Task: estimate the DFT (PBEsol) result for 3C-germanium carbide (-2% isotropic strain within the (001) plane).
Answer: static permittivity 11

Q: What does DFT (PBEsol) give for monoclinic CoPt2NiSi4 [Pm, monoclinic]?
A: The volume is 13 Å³/atom.

Task: estimate the DFT (PBEsol) result for hexagonal tungsten mononitride [P-6m2, hexagonal].
Answer: density of states within about 0.2 eV of the Fermi level 0.492 states/eV per atom and mean Fermi velocity 7.279 10⁵ m/s

Task: estimate the DFT (PBEsol) result for cubic ordered Os2Al0.5Ga0.5O4 [F-43m, cubic].
Answer: volume 11 Å³/atom

Q: What does DFT (r2SCAN) give for B2 MgSc [Pm-3m, cubic] (-2% axial strain in the [110] direction)?
A: The lowest optical phonon at the zone centre (negative if imaginary) is 265.7 cm⁻¹.

Q: What does SevenNet-l3i5 (machine-learned potential) give for WZ gallium arsenide?
A: The lowest optical phonon at the zone centre (negative if imaginary) is 63.81 cm⁻¹.

Q: What does DFT (PBEsol) give for rhombohedral Co3Pd [R-3m, rhombohedral] (-2% isotropic strain within the (0001) plane)?
A: The strain normal to the (0001) plane is 1.283 %.

Q: What does Stillinger-Weber (force field) give for rhombohedral ordered Cd0.5Zn0.5S [R3m, rhombohedral] (-1% isotropic strain within the (10-10) plane)?
A: The volume is 22 Å³/atom.

Q: What does CHGNet 0.3.0 (machine-learned potential) give for cubic InSb (indium antimonide) [Pa-3, cubic]?
A: The volume is 34 Å³/atom.
In the lab, InSb (F-43m) shows a volume of 34.12 Å³/atom (diffraction).

Task: estimate the PET-OMAD-S (machine-learned potential) result for orthorhombic ordered Sn0.5Si1.5GeC [Pmm2, orthorhombic] ([010] axis strained by +1.5%, remaining dimensions unchanged) (remark: doubtful: it relaxed to a cell whose proportions differ from the given one's by over 8%).
Answer: energy relative to the unstrained cell 1.874 meV/atom and uniaxial stress, positive in tension 2.304 GPa

Q: What does TASK give for CuAu-ordered Ga0.5Al0.5N (+3% equibiaxial strain in (110), other strain components zero)?
A: The calculated band gap is 3.6 eV.

Q: What does GFN1-xTB (tight binding) give for monoclinic ordered W0.5Mo0.5S1.25Se0.75 [Cm, monoclinic] (+6.75% [001]/[010] shear strain)?
A: The mean electron mass is 0.94 m_e.